Computed values

Compound  Space group  System  Method  Remark  Calculated energy band gap [eV]  expt.
W3Au  Pm-3n  -0.8% uniaxial strain along [111]  rev-vdW-DF2  -  0.00  -
trigonal InSiO₃  #162  -  r2SCAN  -  2.46  -
monoclinic Li₂AgTaSeS₃  #9  -  PBE0  -  2.20  -
cubic TiCo  #221  -2.4% axial strain in the [111] direction  WC  -  0.00  unstrained TiCo (Pm-3m): band gap 0 eV (a metal, no gap)
rock-salt CaO  Fm-3m  -2.4% biaxial strain in the (110) plane  HSE12  -  5.71  unstrained CaO (Fm-3m): optical gap 6.9 eV (at an unstated temperature)
tetragonal MgC₂ (magnesium acetylide)  #136  ε_biax = +1.5% in the (110) plane  HSE06  -  3.88  -
triclinic C₁₂H₄P₂Se₂  #2  at 6 GPa  PBEsol+D3(BJ)  -  0.22  -
monoclinic C₆H₃Cl₃  #15  ε_biax = -0.8% in the (001) plane  DSH  -  6.66  -
tetragonal Co₃Ni₂  #123  ε_biax = +2.25% in the (110) plane  HSE06  -  0.00  -
Mo2FeTe4  P-1  on the lattice of Mo2RuTe4  r2SCAN  -  0.22  -
rhombohedral CoRh₃As₄S₄  #146  -  HSE06  -  1.84  -
tetragonal KCu₄S₃  #123  ε_biax = -1% in the (001) plane  HSE03  -  0.00  unstrained KCu4S3 (P4/mmm): band gap 0 eV (metallic, no gap)
rhombohedral NaBiSTe  #160  -  ωB97X  -  6.27  -
monoclinic HfZrSeO₅  #6  -1.5% axial strain in the [010] direction  HSE06+D3  -  1.78  -
monoclinic ordered MgPbP₁.₅As₀.₅  #5  constrained to the Mg₂Sn₂P₃As lattice  HSE06  -  1.12  -
cubic Rb₃SbBr₆  #225  -  PBEsol+D3  -  2.82  -
triclinic C₄H₉NO₂Te  #2  -  rVV10  -  2.37  -
alpha-SnO  P4/nmm  -1.2% uniaxial strain along [110]  rVV10  -  0.30  unstrained SnO (P4/nmm): band gap 0.7 eV (indirect, optical absorption)
tetragonal CrPt₃  #139  spin spiral, turn angle 90°  PBEsol  -  0.00  -
triclinic C₈H₁₆N₂O₈S₂  #2  -  LDA  -  3.02  -
PdAgB2F8  P-3m1  -  PBEsol  -  0.00  -
Sc3In2N5  Immm  -  optB88-vdW  -  1.03  -
MnRuSi  Cm  -  r2SCAN  doubtful  0.00  -
orthorhombic C₂P₂Te₃  #62  -  optB86b-vdW  -  0.34  -
Mg3TaAu4  P4/mmm  -  BLYP  -  0.00  -
wurtzite cadmium telluride  #186  sheared by +2.4% between the [11-20] and [1-100] axes  PBEsol  -  0.67  CdTe (P63mc): band gap 1.47 eV (film, UV-Vis absorption)
trigonal Cr₂NbWN₄  #156  -  r2SCAN  -  0.00  -
monoclinic In₄SbTe₃S  #8  -  r2SCAN  -  0.00  -
trigonal CsLiHgF₆  #149  -  HSE06  -  0.00  -
HgBe3S3Se  Pmm2  -  WC  -  1.75  -
monoclinic CaPbCl₄  #12  -  HSE06  -  4.58  -
tetragonal ordered PbS₀.₂₅Se₀.₂₅Te₀.₅  #123  -  r2SCAN  -  0.38  -